Computed values

Task: estimate the r2SCAN result for NSnTi2Zr (#63).
Answer: resistivity at 300 K of a square wire 8 nm wide in r2SCAN 30.5 μΩ cm

Task: estimate the r2SCAN result for B2MoTa (#38).
Answer: energy of formation -0.71 eV per atom

Q: What does HSE06 give for calcite (CCaO3)?
A: The calculated band gap is 7.16 eV.

Q: What does r2SCAN, at 300 K with vibrations give for AuPd2Ti2 (#63)?
A: The volume at 300 K with vibrations by r2SCAN is 16.08 Å³ per atom.

Task: estimate the r2SCAN result for CaP (#189).
Answer: density 2.45 g/cm³, energy above competing phases -35 meV/atom and cohesive energy 4.02 eV/atom

Task: estimate the HSE06 result for defect chalcopyrite CoGa2S4.
Answer: free path beyond which half of the heat is carried at 300 K by the Boltzmann equation in HSE06 156.2 nm, share of the heat-carrying phonons' scattering that is by four-phonon collisions at 300 K by the Boltzmann equation in HSE06 6.8 % and share of the lattice thermal conductivity in HSE06 at 300 K that is left in grains of 50 nm 29.2 %

Task: estimate the vdW-DF-cx result for Ta3Te2 (#139).
Answer: energy of formation -0.25 eV per atom

Q: What does AMSET (on r2SCAN's bands) give for ordered Sc0.5Ga0.5N (#26) (wavelength: 266, thickness: 1000, diameter: 30, bias: 2, gap: HSE06, bands: semilocal)?
A: The mobility of electrons in the photodiode is 299.8 cm²/(V s) and the mobility of holes in the photodiode is 9.5 cm²/(V s).

Task: estimate the r2SCAN result for CsYZnTe3 (Cmcm).
Answer: volume 36.9 Å³ per atom
In the lab, it shows a volume of 35.46 Å³/atom (153 K, diffraction).

Task: estimate the r2SCAN with the gap of HSE06, with independent particles result for BaMg5Bi4 (P-3m1).
Answer: film's extinction coefficient k at 193 nm 2.00 and film's refractive index n at 193 nm 0.72

Task: estimate the r2SCAN, for the best-conducting or the mean polarisation result for AlBMo MAB phase (#63) (remark: above a zero of ε1 at 1.49 eV that is too damped to count).
Answer: energy of the lowest plasmon for the best-conducting or the mean polarisation 22.04 eV

Task: estimate the HSE06 result for chalcopyrite MgSiAs2 (I-42d).
Answer: calculated least direct gap 1.76 eV and calculated band gap with spin-orbit coupling 1.72 eV
In the lab, it shows a band gap of 1.83 eV.